Calculated properties

[PBE+D3(BJ)] tetragonal CdHgBr2I2 [#115], -1.5% biaxial strain in the (001) plane: atomic volume = 36.4 Å3/atom
[DFT (LDA)] trigonal MoRu2Ir2Al4 [#156], +3% uniaxial strain along [0001]: atomic volume = 16.5 Å3/atom
[DFT-PBE] rhombohedral In2PAs [#160], +2.4% biaxial strain in the (11-20) plane: atomic volume = 28.9 Å3/atom
[PET-MAD-S 1.6 (machine-learned potential)] hcp osmium, at 5 GPa: atomic volume = 13.9 Å3/atom; vs experiment: Os (P63/mmc) at ambient pressure: volume 13.99 Å³/atom (diffraction)
[DFT-PBEsol] orthorhombic Pt2GeSi [#31], -0.75% uniaxial strain along [010]: atomic volume = 15.5 Å3/atom
[DFT-r2SCAN] ThO2 [Pnma]: atomic volume = 13.7 Å3/atom; vs experiment: ThO2 (Fm-3m): volume 14.57 Å³/atom (diffraction)
[DFT-PBEsol] rhombohedral Ru2Co2PtSi10 [#160]: atomic volume = 14.0 Å3/atom
[PET-OMAD-S (machine-learned potential)] tetragonal lead titanate (PbTiO3) [#140], at 4 GPa: atomic volume = 11.8 Å3/atom; vs experiment: PbTiO3 (P4mm) at ambient pressure: volume 12.68 Å³/atom (298 K, diffraction)